Simulation summary

With HSEsol, we obtain for PtAgCu6 [P4/mmm] an average DOS within approximately ±0.4 eV of the Fermi level of 0.180 states/eV per atom.
With HSE06, we obtain for a neutral Ta-on-Hf antisite in Hf2TaNb3C6 [P-3m1] (36-atom cell) an average DOS within approximately ±0.4 eV of the Fermi level of 0.264 states/eV per atom.
With HSE03, we obtain for the (001) surface of Cs2S [Pnma] (15.4 Å film) a computed band gap of 2.00 eV.
With r2SCAN, we obtain for an I-on-Se substitution in Cu2HgGeS2Se2 [C2] (1 in 8) a substitutional energy of 1.10 eV.
With HISS+SOC, we obtain for SrOs2O6 (10-11) [P-31m] (10.2 Å film) a computed E_g (direct) of 0.323 eV.
With PBEsol, we obtain for CdCoO2 [P4/mmm] a magnetic moment per atom of 0.75 Bohr magnetons per atom.
Calculations on the (110) surface of Ti2CoGa [P4/mmm] (9.8 Å film) with v2-sregTM yield a computed band gap of 0.00 eV.
As measured, Ga2Te5 (I4/m) has a smallest direct gap of 1.36 eV (film, optical absorption corrected for scattering). With N12-SX, we obtain for the (101) surface of Ga2Te5 [I4/m] (5.1 Å film) a computed E_g (direct) of 1.712 eV.
Calculations on a sheet of Mo2SeS3 [Pm] (2 layers) with HSE06+D3 (remark: doubtful) yield a CBM depth below vacuum of 4.51 eV.
With PET-OMat-S (machine-learned potential), we obtain for a neutral P interstitial in Y2Ir5P2 [P4/mmm] (36-atom cell, from the pure elements) a defect formation energy of 3.45 eV.
With PBEsol, we obtain for Cs4SeSO6 [P3m1] a formation enthalpy of -1.67 eV per atom.
Calculations on Ag3Te2 [P-421m] with PBEsol yield a formation enthalpy of -0.01 eV per atom.